Simulation summary

Calculations on ZnSnSb2 (space group I-42d) (+2.4% biaxial strain in the (001) plane) with optPBE-vdW (remark: without LO-TO splitting) yield a top optical phonon of 176 cm-1.

Calculations on ZnCdSe2 (space group P-4m2) with r2SCAN (remark: without LO-TO splitting) yield a top optical phonon of 218 cm-1.

Calculations on RuAu<sub>3</sub> (space group Cmmm) with PBEsol (remark: without LO-TO splitting) yield a top optical phonon of 177 cm-1.

Calculations on Ag3SbO4 (space group P-43n) (+2% uniaxial strain along [110], other dimensions held) with HSE06 (remark: without LO-TO splitting) yield a top optical phonon of 718 cm-1.

Calculations on vanadium dioxide(R) (-0.75% biaxial strain in the (110) plane) with r2SCAN (remark: without LO-TO splitting) yield a top optical phonon of 665 cm-1. Experimentally, unstrained VO2 (low-temperature phase, P21/c) has a highest zone-centre phonon of 710 cm⁻¹ (infrared-active, E perpendicular to a_m, infrared spectroscopy).

With HSE06, we obtain for ordered CuGaSe<sub>1.5</sub>Te<sub>0.5</sub> (space group C2) (remark: without LO-TO splitting) a top optical phonon of 242 cm-1.

With PET-OMAD-S (machine-learned potential), we obtain for B2 PdCu (space group Pm-3m) (-0.5% biaxial strain in the (111) plane) (remark: without LO-TO splitting) a top optical phonon of 227 cm-1.

Calculations on iron diphosphide (space group I4/mcm) with PBEsol (remark: without LO-TO splitting) yield a top optical phonon of 412 cm-1.

Calculations on GaAlPSb (space group P-4m2) (at 6 GPa) with r2SCAN (remark: without LO-TO splitting) yield a top optical phonon of 434 cm-1.

Calculations on SrGeP<sub>2</sub>O<sub>8</sub> (space group C2/m) (-1% uniaxial strain along [010]) with PBEsol (remark: without LO-TO splitting) yield a top optical phonon of 1182 cm-1.

With r2SCAN, we obtain for MgAgCl3 (space group R-3) (remark: without LO-TO splitting) a top optical phonon of 292 cm-1.

With vdW-DF3-opt1, we obtain for HfSe (space group I4<sub>1</sub>md) (on the lattice of HfS) (remark: without LO-TO splitting) a top optical phonon of 279 cm-1.

Calculations on SrSeS (space group Cmcm) with LDA (remark: without LO-TO splitting) yield a top optical phonon of 334 cm-1.

With PBEsol, we obtain for Ba<sub>3</sub>In<sub>2</sub>O<sub>6</sub> (space group I4/mmm) (+2% uniaxial strain along [110], other dimensions held) (remark: without LO-TO splitting) a top optical phonon of 558 cm-1.

With PBEsol, we obtain for RuRhPtAl<sub>3</sub> (space group Amm2) (-1.5% biaxial strain in the (001) plane) (remark: without LO-TO splitting) a top optical phonon of 368 cm-1.

Calculations on hcp ruthenium (space group P6<sub>3</sub>/mmc) (+3% uniaxial strain along [0001], other dimensions held) with GFN1-xTB (tight binding) (remark: without LO-TO splitting) yield a top optical phonon of 138 cm-1.

With MACE-MPA-0 (machine-learned potential), we obtain for BaZnGa (space group P4/nmm) (remark: without LO-TO splitting) a top optical phonon of 136 cm-1.

Calculations on CGe<sub>2</sub>Si<sub>5</sub> (space group I-42m) (+0.75% shear strain between [110] and [001]) with HSE06 (remark: without LO-TO splitting) yield a top optical phonon of 693 cm-1.

Calculations on Be4Te3Se (space group Amm2) (+2% biaxial strain in the (010) plane) with HSE06 (remark: without LO-TO splitting) yield a top optical phonon of 519 cm-1.

Calculations on Fe4HfSi3 (space group P4/mmm) (-2% biaxial strain in the (001) plane) with HSE06 (remark: without LO-TO splitting) yield a top optical phonon of 472 cm-1.

Calculations on zirconium disulfide (space group P6<sub>3</sub>mc) (+3% uniaxial strain along [11-20], other dimensions held) with r2SCAN+D3(BJ) (remark: without LO-TO splitting) yield a top optical phonon of 342 cm-1. Experimentally, unstrained ZrS2 (1T trigonal (phase I), P-3m1) has a highest zone-centre phonon of 332.7 cm⁻¹ (powder, Raman scattering).

Calculations on RbTlPb<sub>2</sub>Cl<sub>6</sub> (space group R3) with PBEsol (remark: without LO-TO splitting) yield a top optical phonon of 236 cm-1.

With PET-OMAD-S (machine-learned potential), we obtain for Zn<sub>7</sub>SeTe<sub>6</sub> (space group R3m) (remark: without LO-TO splitting) a top optical phonon of 220 cm-1.

Calculations on Ta<sub>2</sub>Nb<sub>2</sub>CN (space group Pm) with PET-OMAD-S (machine-learned potential) (remark: without LO-TO splitting) yield a top optical phonon of 684 cm-1.

Calculations on ordered Mg<sub>0.75</sub>Zn<sub>0.25</sub>Se<sub>0.25</sub>Te<sub>0.75</sub> (space group Cm) with PBEsol (remark: without LO-TO splitting) yield a top optical phonon of 288 cm-1.

Calculations on BaSrBi<sub>2</sub>O<sub>2</sub>S<sub>3</sub> (space group Cm) with r2SCAN (remark: without LO-TO splitting) yield a top optical phonon of 572 cm-1.

With r2SCAN, we obtain for lead dioxide (space group Pnma) (remark: without LO-TO splitting) a top optical phonon of 557 cm-1. Experimentally, PbO2 (P42/mnm) has a highest zone-centre phonon of 653 cm⁻¹ (Raman).

With LDA, we obtain for P2Te5 (space group C2/m) (remark: without LO-TO splitting) a top optical phonon of 266 cm-1.

With MACE-MPA-0 (machine-learned potential), we obtain for Heusler TiCo<sub>2</sub>Al (remark: without LO-TO splitting) a top optical phonon of 339 cm-1.

Calculations on Ga<sub>2</sub>Se<sub>2</sub>Te (space group R3m) (on the lattice of Sb2Se2Te) with r2SCAN+rVV10 (remark: without LO-TO splitting) yield a top optical phonon of 192 cm-1.

Calculations on Al4GeHfO10 (space group Amm2) with PET-MAD-S 1.6 (machine-learned potential) (remark: without LO-TO splitting) yield a top optical phonon of 887 cm-1.

Calculations on L12 FePt<sub>3</sub> (space group Pm-3m) (-1.6% biaxial strain in the (001) plane) with PBEsol (remark: not the ground state; without LO-TO splitting) yield a top optical phonon of 205 cm-1.